Calculated properties

1. Ca$_{6}$ZrO$_{8}$ in Fm$\bar{3}$m: DFT-PBEsol ρ 3.559 g cm⁻³, mean NN distance 2.251 Å, a-axis lattice constant 9.502 Å, average Zr-site bond length (6 nearest neighbors) 2.108 Å
2. RuGe in Pm$\bar{3}$m: DFT-r2SCAN ρ 10.57 g cm⁻³, mean NN distance 2.607 Å, a-axis lattice constant 3.010 Å, average Ge-site bond length (8 nearest neighbors) 2.607 Å
3. LaScO$_{3}$ in P3m1: B3LYP calculated energy gap 5.48 eV; vs measured: LaScO3 (Pnma): band gap = 6.0 eV (onset of optical conductivity)
4. Au$_{3}$Cd$_{2}$ in C2/m, uniaxial [010] strain of -1%: DFT-PBEsol a-axis lattice constant 9.214 Å, b-axis lattice constant 4.106 Å, lattice constant c 6.543 Å, ρ 15.11 g cm⁻³, mean NN distance 2.884 Å, minimum distance from Cd to its nearest neighbors 2.882 Å
5. KYTi$_{2}$O$_{6}$ in Amm2, same cell size and shape as KYHf$_{2}$O$_{6}$: DFT-PBEsol electron effective mass 3.33 m_0
6. PtPdSi in F$\bar{4}$3m, +3% (001) biaxial strain, out-of-plane dimension fixed: DFT-PBEsol density of states within about 0.2 eV of the Fermi energy 0.439 states/eV per atom, average Fermi velocity 6.863 10⁵ m/s, half-trace of the in-plane stress tensor (compression negative) 10.93 GPa
7. Cu$_{3}$CSe in Amm2, +1.6% strain along [010], no Poisson relaxation: DFT-PBE density of states within about 0.2 eV of the Fermi energy 0.509 states/eV per atom, energy difference ΔE with respect to the unstrained lattice 1.432 meV atom⁻¹, uniaxial stress (tension positive) 2.135 GPa
8. Fe$_{5}$Cu$_{3}$ in I4/mmm: DFT-r2SCAN density of states within about 0.2 eV of the Fermi energy 0.652 states/eV per atom, spin polarisation in the vicinity of the Fermi level -57.45 %, largest on-site spin moment 2.847 μ_B
9. CuInSe$_{2}$ in P$\bar{4}$m2, uniaxial [001] strain of +1%: PET-OMat-S (machine-learned potential) softest optical mode frequency at q = 0 (negative if unstable) 50.49 cm-1
10. CdZnSnO4 in Pmc21, at 4 GPa: DFT-PBE a-axis lattice constant 3.160 Å, b-axis lattice constant 5.361 Å, lattice constant c 9.962 Å, ρ 7.093 g cm⁻³, mean NN distance 2.083 Å, minimum distance from Cd to its nearest neighbors 2.189 Å
11. ordered Hf$_{0.5}$Zr$_{0.5}$O$_{2}$ in P2/c: DFT-PBE (remark: doubtful: it includes the strain energy of another functional's geometry) ΔE$_{f}$ -3.50 eV/atom
12. PdRuSi in P-62m: PET-OMat-S (machine-learned potential) volume per atom 14.2 A^3/atom
13. Pt$_{2}$PdNiSi$_{4}$ in Pm, (100) plane strained biaxially by -1%: MACE-MPA-0 (machine-learned potential) volume per atom 14.2 A^3/atom
14. cubic BAs: GFN1-xTB (tight binding) ν$_{H}$ 0.179, empirical Vickers hardness estimate 19.48 GPa, polycrystalline P-wave velocity 7.779 km s⁻¹, polycrystalline transverse sound velocity 4.864 km s⁻¹, Debye temperature from elastic wave velocities 677.5 K; vs measured: Poisson's ratio = 0.22 (cubic), Knoop hardness = 1900 kgf/mm² (sphalerite), Debye temperature = 800 K (zincblende)
15. marcasite FeS2 in Pnnm: TPSS calculated lowest direct band-gap energy E$_{dir}$ 1.406 eV
16. VNbS4 in I-4m2: DFT-PBEsol volume per atom 17.4 A^3/atom
17. RbGdCdSe3 in Cmcm: PBE+U net magnetization 0.00 Bohr magnetons per atom
18. Nb4AlTe8 in F-43m, +3% biaxial strain in the (111) plane, other dimensions held: DFT-r2SCAN calculated energy gap 0.00 eV
19. Y$_{2}$Ga$_{2}$AlInN$_{6}$ in P1, (001) plane strained biaxially by +1.6%: PET-MAD-S 1.6+D3(BJ) (machine-learned potential) volume per atom 13.8 A^3/atom
20. In$_{3}$Ga$_{3}$WO$_{12}$ in R3: DFT (LDA) (remark: doubtful: it includes the strain energy of another functional's geometry) ΔE$_{f}$ -2.05 eV/atom
21. smithsonite (ZnCO3) in R-3c, at 5 GPa: PBE0@PBE calculated energy gap 6.77 eV
22. ordered Si$_{3.5}$Ge$_{1.5}$C$_{2}$ in Imm2, (001) plane strained biaxially by -3%: MACE-MPA-0 (machine-learned potential) (remark: doubtful: it relaxed to a cell whose proportions differ from the given one's by over 8%) volume per atom 13.8 A^3/atom
23. zincite (ZnO), uniaxial [0001] strain of +1.2%: DFT-PBE a-axis lattice constant 3.275 Å, lattice constant c 5.369 Å, ρ 5.420 g cm⁻³, mean NN distance 2.006 Å, minimum distance from O to its nearest neighbors 2.006 Å, longest O–neighbour distance in the first coordination sphere 2.016 Å; vs measured: unstrained ZnO (P63mc): density = 5.6 g/cm³ (pigment); unstrained ZnO (wurtzite, P63mc): a = 3.249, c = 5.207 Å (298 K, natural zincite)
24. La$_{2}$Co$_{2}$O$_{3}$Se$_{2}$ in I4/mmm, ferromagnetic order: DFT-PBEsol largest on-site spin moment 2.220 μ_B; vs measured: La2Co2O3Se2 (I4/mmm): ordered moment = 3.29 μB (for Co, neutron powder diffraction)